* rhombohedral Pb₃Hg₄Se₂Te₅ in R3m: SevenNet-0 (machine-learned potential) formation energy from the elements -0.28 eV/atom
* scheelite-type calcium molybdenum oxide, P = 4 GPa: r2SCAN meta-GGA cell volume per atom 12.5 Å³ per atom; vs observed: CaMoO4 (I41/a) at ambient pressure: volume 12.98 Å³/atom (diffraction)
* Mn4GaC2As in P-6m2, at 3 GPa: DFT-LDA density of states N(E) averaged over approximately EF ± 0.2 eV 0.663 states/eV per atom, spin polarisation near the Fermi level -21.54 %, largest local spin magnetic moment μ_spin 1.644 Bohr magnetons
* trigonal Mg₂Hg₄SSe₅ in P3m1, (0001) in-plane biaxial strain of -1%: r2SCAN meta-GGA a-axis lattice constant 4.253 Å, c-axis lattice parameter 21.16 Å, calculated density 6.402 g cm⁻³, average nearest-neighbour interatomic distance 2.595 Å, d_min(Se–first shell) 2.571 Å, maximum distance from Se to its first-shell neighbors 2.680 Å
* cubic Cs₂KInF₆ in Fm3̄m, in the Cs₂KNiF₆ lattice: PET-OMat-S (machine-learned potential) bulk modulus 52 GPa
* rhombohedral Pt₃PdSe₈ in R3̄m, +3.6% shear, axes [112̄0] and [0001]: HSE06+D3(BJ) theoretical band-gap energy 0.00 eV
* orthorhombic Cu₃Co₅ in Pmm2, in the Rh₃Co₅ lattice: BEEF-vdW density of states N(E) averaged over approximately EF ± 0.2 eV 0.945 states/eV per atom, spin polarisation near the Fermi level -67.62 %, largest local spin magnetic moment μ_spin 1.722 Bohr magnetons
* WMoO6 in P3m1, P3m1 order with 33% unlike pairs: PET-OMAD-S (machine-learned potential) cell volume per atom 14.0 Å³ per atom
* monoclinic ordered Hf₀.₅Zr₀.₅SnS₄ in C2/m, (001) in-plane biaxial strain of +2.4%: r2SCAN meta-GGA cell volume per atom 24.6 Å³ per atom
* tetragonal Sr₂Ti₂Sb₂OF₂ in I4/mmm, (001) in-plane biaxial strain of +2.25%: r2SCAN meta-GGA cell volume per atom 20.1 Å³ per atom
* tetragonal Pt₂NiSn in P4/mmm: DFT (PBEsol) formation energy from the elements -0.38 eV/atom
* tetragonal CaZn₂Sn₂ in I4/mmm: DFT (PBEsol) density of states N(E) averaged over approximately EF ± 0.2 eV 0.311 states/eV per atom
* rhombohedral ordered CdS₀.₂Se₀.₂Te₀.₆ in R3m, (0001) in-plane biaxial strain of +1.5%: DFT (PBEsol) theoretical lowest direct bandgap 0.183 eV
* tetragonal Sc₄IrCu₃ in I4/mmm, I4/mmm ordering, 50% unlike pairs: r2SCAN+rVV10 formation energy from the elements -0.51 eV/atom
* W2MoSe3STe2 in P1, Cm order with 17% unlike pairs: PET-OMat-S+D3(BJ) (machine-learned potential) cell volume per atom 21.2 Å³ per atom
* hexagonal RhCo₇ in P6̄m2, (112̄0) in-plane biaxial strain of +2.4%: DFT (PBEsol) cell volume per atom 11.2 Å³ per atom
* orthorhombic Au₂Ag₃NiIn₂ in Amm2: DFT (PBEsol) θD from the mean sound velocity 203.8 K
* hexagonal Ni₆ZnPb in P6̄m2: optB88-vdW net spin moment 0.12 Bohr magnetons per atom
* CuAgAl2Te4 in P1, +3% biaxial strain in the (001) plane: r2SCAN meta-GGA total energy per atom referenced to zero strain 13.53 meV per atom, average in-plane stress (σxx + σyy)/2 (tensile > 0) 2.441 GPa
* rhombohedral Na₂PdBr₆ in R3̄: rev-vdW-DF2 bulk modulus 18 GPa
* monoclinic bismuth selenide bromide in P2₁/m, in the BiSeI lattice: PBE0 strong optical absorption onset E_onset at 10 μm⁻¹ 3.881 eV, reflectance at 589 nm 20.04 %, refractive index at a wavelength of 589 nm 2.621, optical extinction coefficient at a wavelength of 589 nm 0.000, refractive index at a wavelength of 193 nm 1.804, optical extinction coefficient at a wavelength of 193 nm 2.961
* TiCo2NiSi5 in P3m1: MACE-MPA-0 (machine-learned potential) cell volume per atom 13.6 Å³ per atom
* Ca3AsBrCl2 in P4/mmm: PET-MAD-S 1.6+D3(BJ) (machine-learned potential) single-crystal elastic constant C44 21.14 GPa, Hill-averaged Poisson ratio 0.213, vL (polycrystal) 5.072 km s⁻¹, transverse acoustic velocity vT in polycrystalline form 3.062 km s⁻¹, θD from the mean sound velocity 334.1 K
* monoclinic Hf₂Ag₂ZnF₁₄ in C2/m: mBEEF (remark: doubtful: it includes the strain energy of another functional's geometry) formation energy from the elements -2.95 eV/atom
* rhombohedral Ta₇Cr₆ in R3̄m: MACE-MPA-0 (machine-learned potential) cell volume per atom 15.2 Å³ per atom
* cubic zirconium oxide: DFT (PBEsol) cell volume per atom 10.8 Å³ per atom; vs observed: volume 10.99 Å³/atom (diffraction)
* cubic NbFe₂ in Fd3̄m, moments aligned ferromagnetically: DFT (PBEsol) cell volume per atom 12.4 Å³ per atom
* monoclinic lead aluminate in P2₁/m: EV93 hole eff. mass (directional harmonic avg.) 0.919 m_0
* NaYPo2 in R-3m: DFT (PBEsol) theoretical lowest direct bandgap 1.615 eV
* tetragonal Sc₄IrCo in P4/mmm: TPSS theoretical band-gap energy 0.00 eV
* rhombohedral IrPtNi₂Al₄ in R3̄m: r2SCAN meta-GGA cell volume per atom 13.0 Å³ per atom
* rhombohedral Al₄B₃Sb₃As₄ in R3m: vdW-DF-C09 (remark: doubtful: it includes the strain energy of another functional's geometry) formation energy from the elements 0.04 eV/atom